First-principles data

* ordered AlP0.5Sb0.5 [#26]: DFT (r2SCAN) (remark: without LO-TO splitting) highest phonon wavenumber at q = 0 (without LO–TO splitting) 422 cm^-1
* NiPt5Cu4Ga2 [#12], at p = 4 GPa: DFT (PBEsol) average volume per atom 13 Å³ per atom
* ordered Ge0.25Si0.75O2 [#65]: GW (G0W0 from r2SCAN) calculated E_g 7.2 eV
* AgPb2Br5 [#15], at p = 2 GPa: DFT (r2SCAN) (remark: without LO-TO splitting) highest phonon wavenumber at q = 0 (without LO–TO splitting) 147 cm^-1
* NiAs-type niobium monosulfide [#194], -1.5% equibiaxial strain in (10-10): vdW-DF3-opt1 average volume per atom 15 Å³ per atom; vs measured: unstrained NbS (P63/mmc): volume = 15.42 Å³/atom (diffraction)
* BaZnAg3 [#107]: HISS (remark: without LO-TO splitting) highest phonon wavenumber at q = 0 (without LO–TO splitting) 148 cm^-1
* manganese aluminum boride MAB phase, +3% equibiaxial strain in (001): DFT (r2SCAN) d_max from B to its first coordination shell 1.784 Å, strain perpendicular to the (001) plane -1.359 %
* Sr2IrH5 [#107]: N12-SX lowest zone-centre optic mode frequency (negative when imaginary) 117.5 cm^-1